Calculated properties

PBE+D3(BJ) run on GaBP2 [R3m], +1% biaxial strain in the (0001) plane finished: lattice constant a = 3.542 Å, lattice constant c = 17.55 Å, density = 3.724 g/cm³, mean distance to the nearest neighbour = 2.074 Å, shortest distance from B to its first shell of neighbours = 1.953 Å, longest distance from B to its first shell of neighbours = 2.130 Å
DFT-PBEsol run on InTi2C MAX phase finished: lattice constant a = 3.108 Å, lattice constant c = 14.03 Å, density = 6.300 g/cm³, mean distance to the nearest neighbour = 2.330 Å, shortest distance from In to its first shell of neighbours = 2.999 Å, longest distance from In to its first shell of neighbours = 3.108 Å [lab value: a = 3.133, c = 14.1 Å (211 MAX phase, hexagonal, powder, 300 K, synchrotron XRD), density = 6.2 g/cm³ (theoretical density from lattice parameters)]
DFT-PBEsol run on Ba [Im-3m], at 4.5 GPa finished: lattice constant a = 4.378 Å, density = 5.436 g/cm³, mean distance to the nearest neighbour = 3.791 Å, shortest distance from Ba to its first shell of neighbours = 3.791 Å, longest distance from Ba to its first shell of neighbours = 3.791 Å, change in volume = -27.90 % [lab value: Ba (Im-3m) at ambient pressure: density = 3.65 g/cm³ (293 K); Ba (α, bcc, Im-3m) at ambient pressure: a = 5.023 Å (298 K)]
DFT-PBEsol run on L12 Pt3Sc [Pm-3m] finished: lattice constant a = 3.953 Å, density = 16.95 g/cm³, mean distance to the nearest neighbour = 2.795 Å [lab value: a = 3.958 Å (ordered Cu3Au type)]